First-principles data

HSE06@PBE gives a 2D sheet of GeSb2S4 (+0.5% equibiaxial in-plane strain) (remark: doubtful: the step to a band edge, which was taken from another method's bands, may not hold here) a calculated band gap of 0.57 eV.
GGA-PBEsol predicts that In2GaNAs2 (Imm2) has a density of 5.961 g/cm³, a mean distance to the nearest neighbour of 2.345 Å, a lattice constant a of 3.881 Å, a lattice constant b of 3.991 Å, a lattice constant c of 16.66 Å and a mean distance from the N site to its 4 nearest neighbours of 2.194 Å.
r²SCAN gives MgAl2 intermetallic (#63) (constrained to the InAl2 lattice) a calculated band gap of 0.00 eV.
PET-OMat-S (machine-learned potential) predicts that Ga5AlAs6 (gallium aluminum arsenide) (#146) has a volume of 23.8 Å³/atom.
GGA-PBEsol gives collinsite (Ca2MgH4P2O10) ((001) biaxial strain, ε_∥ = +2%, ε_⊥ = 0) a mean electron effective mass of 0.47 m_e.
r2SCAN+rVV10 gives SnZr2CGe2 (#156) a calculated band gap of 0.00 eV.
r²SCAN predicts that Sc5InN6 (scandium indium nitride) (#10) ([010] axis strained uniaxially by +1%) has a hole mass (harmonic mean over directions) of 0.495 m_e, an energy relative to the unstrained cell of 1.365 meV/atom and a uniaxial stress, positive in tension of 3.755 GPa.
r²SCAN predicts that BaSrZrTiO6 (Pmmm) has a mean electron effective mass of 0.66 m_e.
revPBE predicts that cubic PbZrO3 (Pm-3m) (remark: doubtful: it includes the strain energy of another functional's geometry) has an energy relative to the Amm2 structure of 43.66 meV/atom.
rigid-ion Morse (force field) predicts that ZnSiO3 (#8) (ε_biax = -2% in the (001) plane) has an energy relative to the unstrained cell of 9.167 meV/atom and a mean in-plane stress, positive in tension of -7.490 GPa.
When Ba2YPaO6 (Fm-3m) is measured, a = 8.718 Å (X-ray powder camera). GGA-PBEsol gives Ba2YPaO6 (barium yttrium protactinium oxide) (#225) a density of 6.866 g/cm³, a mean distance to the nearest neighbour of 2.349 Å, a lattice constant a of 8.742 Å and a mean distance from the Y site to its 6 nearest neighbours of 2.215 Å.
r²SCAN predicts that TaVMoO8 (tantalum vanadium molybdenum oxide) (#8) ([001] axis strained uniaxially by -2%) has a lattice constant a of 20.00 Å, a lattice constant b of 3.744 Å, a lattice constant c of 3.878 Å, a density of 5.212 g/cm³, a mean distance to the nearest neighbour of 1.785 Å and a shortest distance from V to its first shell of neighbours of 1.597 Å.